Simulation summary

* orthorhombic EuMnO3: r²SCAN0 effective isotropic shear modulus μ 83.7 GPa, Young's modulus (isotropic average) 216 GPa, Poisson coefficient ν in the isotropic approximation 0.291, elastic stiffness c11 205 GPa, elastic stiffness c12 145 GPa, elastic stiffness c13 106 GPa
* orthorhombic perovskite SrZrO3 (Pnma, no. 62): DFT-r2SCAN energy of cohesion 6.78 eV per atom
* monoclinic As2Te3: OFR2 ΔHf -0.01 eV per atom [measured: formation enthalpy = -9 kcal/mol (298 K)]
* triclinic ZnMoO4: PBE0 high-frequency dielectric constant ε∞ 3.25
* β-Bi2Mo2O9: DFT (LDA) cell parameter a 11.655 Å, b 10.647 Å, unit-cell edge length c 16.477 Å, β 134.59 °
* C15 ZrCr2 (Fd-3m): PBE0 (remark: in its own antiferromagnetic order) net spin moment 0.00 μB per atom
* MoSi2-type OsAl2: vdW-DF3-opt2 cell parameter a 3.171 Å, unit-cell edge length c 8.300 Å [measured: a = 3.162, c = 8.302 Å]
* orthorhombic B3 Cs1 O5 (P2_12_12_1, no. 19): rVV10 ΔHf -2.53 eV per atom
* demicheleite-(Cl) (BiSCl): PBE0 (remark: it relaxed far from the starting structure) calculated smallest direct gap 3.40 eV [measured: band gap = 1.89 eV (experimental value quoted from Springer Materials)]
* rocksalt VN: rVV10 cell parameter a 4.157 Å [measured: a = 4.137 Å (fcc)]
* rhombohedral Bi1 Sb1 Se2 Te1 (R3m, no. 160): r²SCAN0 calculated band gap Eg 1.53 eV [measured: Bi1 Sb1 Se2 Te1 (alloy, R-3m): band gap = 0.16 eV (300 K, onset of infrared transmittance)]
* MgFe2O4 (Imma): RPBE (remark: in the model cell's axes, which needn't be the real crystal's) elastic stiffness c11 240 GPa, elastic stiffness c12 81.5 GPa, elastic stiffness c13 106 GPa, elastic stiffness c33 223 GPa, elastic stiffness c44 85.6 GPa, elastic stiffness c66 51.1 GPa